Cu2C3S3 (No. 2), at 9 GPa | hybrid DFT (HSE06) | DOS near EF (about ±0.4 eV): 0.167 states/eV per atom
MnAg3 (No. 123) | DFT (PBEsol) | DOS near EF (about ±0.4 eV): 0.584 states/eV per atom | maximum local spin moment: 4.021 Bohr magnetons
ordered Hf0.5Ti0.5Cr2 (No. 51), -3% uniaxial strain along [100] | DFT (r2SCAN) | DOS near EF (about ±0.4 eV): 0.629 states/eV per atom | E_strain: 8.141 meV per atom | uniaxial stress σ (positive in tension): -6.010 GPa
VSn3Se8 (No. 164) | DFT (LDA) | DOS near EF (about ±0.4 eV): 0.354 states/eV per atom | spin polarisation in the vicinity of the Fermi level: 57.53 % | maximum local spin moment: 1.342 Bohr magnetons
PdV7Ge4 (No. 164), on the lattice of PdNi7Ge4 | HISS | DOS near EF (about ±0.4 eV): 0.607 states/eV per atom
WNbSi4C6 (P3m1) | hybrid DFT (HSE06) | DOS near EF (about ±0.4 eV): 0.235 states/eV per atom
Ti2Pt3S3Se7 (No. 156), +5.4% shear strain between [11-20] and [1-100] | DFT (LDA) | DOS near EF (about ±0.4 eV): 0.294 states/eV per atom
FeAu (No. 166), spins ferromagnetic | DFT (PBEsol) | DOS near EF (about ±0.4 eV): 0.916 states/eV per atom | spin polarisation in the vicinity of the Fermi level: -68.31 % | maximum local spin moment: 2.808 Bohr magnetons [experimental value: FeAu (P4/mmm): ordered moment 2.5 μB (film, for Fe)]
FePtF6 (No. 163) | DFT (r2SCAN) | DOS near EF (about ±0.4 eV): 0.304 states/eV per atom | spin polarisation in the vicinity of the Fermi level: -99.87 % | maximum local spin moment: 3.991 Bohr magnetons
Sr3ZrTiRuO9 (No. 38) | hybrid DFT (HSE06) | DOS near EF (about ±0.4 eV): 0.054 states/eV per atom | spin polarisation in the vicinity of the Fermi level: -100 % | maximum local spin moment: 1.288 Bohr magnetons
V2Re2STe7 (P3m1) | rVV10 | DOS near EF (about ±0.4 eV): 0.704 states/eV per atom | spin polarisation in the vicinity of the Fermi level: 12.44 % | maximum local spin moment: 1.173 Bohr magnetons
PbAg2IrF8 (No. 10) | DFT (PBEsol) | DOS near EF (about ±0.4 eV): 0.479 states/eV per atom | spin polarisation in the vicinity of the Fermi level: -28.30 % | maximum local spin moment: 0.534 Bohr magnetons
PtAsS (No. 198), on the lattice of PtSbS | WC | DOS near EF (about ±0.4 eV): 0.485 states/eV per atom
Au3InSbBi (P21/m) | DFT (PBEsol) | DOS near EF (about ±0.4 eV): 0.391 states/eV per atom
CaSn2Cd3O6 (No. 99) | rev-vdW-DF2 | DOS near EF (about ±0.4 eV): 0.144 states/eV per atom
Nb3HfO8 (No. 47), -1% uniaxial strain along [100] | vdW-DF-cx | DOS near EF (about ±0.4 eV): 0.435 states/eV per atom
MnFe14Si (Cmmm) | DFT (r2SCAN) | DOS near EF (about ±0.4 eV): 0.686 states/eV per atom | spin polarisation in the vicinity of the Fermi level: -6.43 % | maximum local spin moment: 2.537 Bohr magnetons
ordered Zr4CuAs0.5P0.5 (No. 83) | DFT (PBEsol) | DOS near EF (about ±0.4 eV): 0.899 states/eV per atom
VAl2Fe (Cccm) | DFT (PBEsol) | DOS near EF (about ±0.4 eV): 0.886 states/eV per atom | spin polarisation in the vicinity of the Fermi level: -4.36 % | maximum local spin moment: 1.682 Bohr magnetons | total energy with respect to the I4/mmm-ordered phase: 6.307 meV per atom
Pt5Cu2Al7 (No. 65), -1.6% biaxial strain in the (001) plane | DFT (PBEsol) | DOS near EF (about ±0.4 eV): 0.246 states/eV per atom | half-trace of the in-plane stress tensor (compression negative): -2.873 GPa
V9Cr4 (R-3m) | DFT (r2SCAN) (remark: doubtful: the run may have ended in a false, metastable or unconverged electronic or spin state) | DOS near EF (about ±0.4 eV): 0.979 states/eV per atom
V2O5 (vanadia) (No. 139), on the lattice of Nb2O5 | DFT (r2SCAN) | DOS near EF (about ±0.4 eV): 0.220 states/eV per atom | maximum local spin moment: 0.544 Bohr magnetons
MnFe4Pt3 (No. 6) | BLYP | DOS near EF (about ±0.4 eV): 0.967 states/eV per atom | maximum local spin moment: 2.776 Bohr magnetons
CH4Bi2O (No. 113), at 3 GPa | vdW-DF3-opt1 | DOS near EF (about ±0.4 eV): 0.181 states/eV per atom